Crystal  Symmetry  System  Functional  Calculated VBM–CBM gap [eV]  observed
TlBiTe2  R-3m  -  BEEF-vdW  0.57  -
paraelectric SbSI  Pnma  -  HSE06, corrected for spin-orbit coupling  2.14  band gap = 1.88 eV
TiOCl  #59  -  LAK  0.70  band gap = 2.0 eV (orthorhombic FeOCl type, optical spectroscopy)
CaCuP2O7  #14  -  revPBE  0.91  -
post-perovskite CaPtO3  -  -  r2SCAN0  4.26  -
LiGaS2  Pna21  -  SCAN  3.61  band gap = 3.93 eV (300 K, optical absorption)
monoclinic CuF2  -  -  BLYP  0.81  -
Na2ZnSn2S6  #43  on the r2SCAN+rVV10 structure  an optimally tuned hybrid with spin-orbit coupling  3.59  band gap = 2.71 eV (orthorhombic)
K2PdSe10  #55  on the r2SCAN+rVV10 structure  HSE06 hybrid DFT  1.61  -
Ba2B10O17  #2  -  optB88-vdW  5.83  -
In2BP3O12  #176  -  LAK  4.81  -
ZnMn2O4  #141  -  HSEsol  3.01  band gap = 1.7 eV (spinel, p-type)
lorandite (TlAsS2)  -  -  r2SCANh  2.46  band gap = 1.8 eV (lorandite)
SrMgSnSe4  #43  -  DFT-LDA  1.76  SrMgSnSe4 (orthorhombic): band gap = 1.8 eV
CsCl-type CsAu  -  on the r2SCAN structure  TASK  2.79  optical gap = 2.6 eV (CsCl type, 298 K)
tetragonal GeO2  -  -  HSE06+D3  4.04  band gap = 4.68 eV (rutile, 10 K, optical absorption)